Computed values

According to PBE+U, triclinic CsRb2MnF6 (#2) has a largest spin moment on one atom of 3.830 μB.
At the PW91 level, tetragonal KNaNiF4 (#107) (ε = +2% along [110], all other strain components zero) shows a largest spin moment on one atom of 1.691 μB.
At the HSE03 level, tetragonal Li2MnF6 (lithium hexafluoromanganate(IV)) (#136) shows a largest spin moment on one atom of 2.879 μB.
According to PBE, tetragonal Sr2HfMnO6 (#123) ([100] axis strained uniaxially by +3%) (remark: not the ground state) has a largest spin moment on one atom of 2.770 μB.
According to PBEsol, hexagonal Mn3Sn (#194) ((0001)-plane biaxial strain: +0.8%) has a largest spin moment on one atom of 1.619 μB, an energy relative to the unstrained cell of 1.852 meV/atom and a mean in-plane stress, positive in tension of 2.667 GPa. Experimentally, unstrained Mn3Sn (P63/mmc) has an ordered moment of 3 μB (for Mn, by neutron diffraction).
According to HSE06, cubic MnSe (manganese(II) selenide) (#225) (remark: not the ground state) has a largest spin moment on one atom of 4.473 μB.
At the HSE06 level, orthorhombic Nd2PtO4 (#69) (remark: doubtful: differences from other cells or methods may come from unequal k-meshes, smearings or other settings) shows a largest spin moment on one atom of 2.831 μB.
At the r2SCAN+rVV10 level, trigonal SnVMoSe6 (#156) shows a largest spin moment on one atom of 1.478 μB.
At the PBE level, monoclinic TaZr2TiO8 (#12) shows a largest spin moment on one atom of 0.627 μB.
At the r²SCAN level, rhombohedral CdMnO2 (#166) (pressurized to 5 GPa) shows a largest spin moment on one atom of 4.498 μB.
At the PBE level, tetragonal CaFe2S4 (#141) (pressurized to 3 GPa) shows a largest spin moment on one atom of 1.159 μB.
According to PBEsol, tetragonal RbMnSb (#129) ((001)-plane biaxial strain: -1.5%) has a largest spin moment on one atom of 3.731 μB, an energy relative to the unstrained cell of 1.898 meV/atom and a mean in-plane stress, positive in tension of -0.665 GPa. Experiment gives unstrained RbMnSb (P4/nmm) an ordered moment of 4.22 μB (for Mn, at 9.9 K, by neutron diffraction).
According to r²SCAN, monoclinic Ag2MnSnO4 (#7) has a largest spin moment on one atom of 4.420 μB.
According to PBE+U, tetragonal EuRh4B4 (#137) has a largest spin moment on one atom of 6.640 μB.
At the r²SCAN level, rhombohedral K4MnNi3F12 (#166) shows a largest spin moment on one atom of 4.550 μB.
At the r2SCAN+rVV10 level, orthorhombic FeSbO4 (iron(III) antimonate) (#22) ((100)-plane biaxial strain: +2.4%) shows a largest spin moment on one atom of 3.848 μB.